DFT results

Crystal & Symmetry & Case & Functional & Remark & Result & lab value \\
\hline
monoclinic ScAlSi$_2$O$_7$ & C2 & - & PBEsol & - & average volume per atom 10.4 Å³ per atom & - \\
rhombohedral IrFe$_2$CrTi$_4$ & R3m & - & PBEsol & - & near-Fermi-level density of states (DOS, window half-width ≈ 0.2 eV) 0.621 states/eV per atom; spin polarisation near the Fermi level -26.82 %; highest spin moment of any atom 0.334 μ_B & - \\
tetragonal Sc$_2$AsPO$_8$ & I$\bar{4}$m2 & (001) in-plane biaxial strain of +1.5%, no out-of-plane cell relaxation & mBJ & - & orientationally averaged effective hole mass (harmonic average) 4.211 m₀ & - \\
monoclinic Co$_2$FeCrN$_4$ & Cm & - & LDA & doubtful: it includes the strain energy of another functional's geometry & ΔH$_f$ -0.68 eV atom⁻¹ & - \\
monoclinic Bi$_2$In$_2$Ni$_3$ & C2/m & +3% (100) biaxial strain & r2SCAN & - & near-Fermi-level density of states (DOS, window half-width ≈ 0.2 eV) 0.543 states/eV per atom; strain energy 11.68 meV/atom; average in-plane stress (tensile positive) 2.952 GPa & - \\
antifluorite potassium telluride & - & - & MS2 & - & average volume per atom 45.1 Å³ per atom & volume = 45.15 Å³/atom (diffraction) \\
diphosphorus triselenide (P$_2$Se$_3$) & - & atomically thin sheet, uniaxial strain ε$_{yy}$ = -1%, y in-plane and ⊥ shortest lattice vector & PBEsol & - & m$_e$* 0.89 m₀ & - \\
rhombohedral Al$_2$PBi & R3m & - & r2SCAN & - & average volume per atom 25.9 Å³ per atom & - \\
rock salt silver chloride & - & - & PBE+D3(BJ) & without LO-TO splitting & ω$_{max}$(Γ) 116 cm-1 & highest zone-centre phonon = 119 cm⁻¹ (25 K, far-infrared reflection) \\
monoclinic ordered W$_{0.25}$Mo$_{0.75}$N & P2/m & - & PET-MAD-S 1.6 (machine-learned potential) & doubtful: the cells may differ in a second way, such as a distortion that only some of them made, so their differences needn't come from the stated change & energy difference ΔE with respect to the P63mc ordered configuration 21.64 meV/atom & - \\
GaInO3 & R-3c & - & PBE & - & average volume per atom 11.2 Å³ per atom & GaInO3 (P63/mmc): volume = 11.42 Å³/atom (diffraction) \\
orthorhombic ordered Cd$_{0.75}$Zn$_{0.25}$S$_{0.75}$Se$_{0.25}$ & Ima2 & - & LDA & doubtful: it includes the strain energy of another functional's geometry & ΔH$_f$ -0.68 eV atom⁻¹ & - \\
InGaN2 & P3m1 & -1% uniaxial strain along [0001] & PET-OMAD-S (machine-learned potential) & - & average volume per atom 13.4 Å³ per atom & - \\
SnCd2Se2Te & P3m1 & at 6 GPa & PBEsol & - & average volume per atom 23.1 Å³ per atom & - \\
rhombohedral VTiCN & R3m & - & PW91 & - & ΔH$_f$ -1.23 eV atom⁻¹ & - \\
trigonal MoNb$_3$Ta$_2$C$_6$ & P3m1 & - & PBEsol & - & average volume per atom 10.8 Å³ per atom & - \\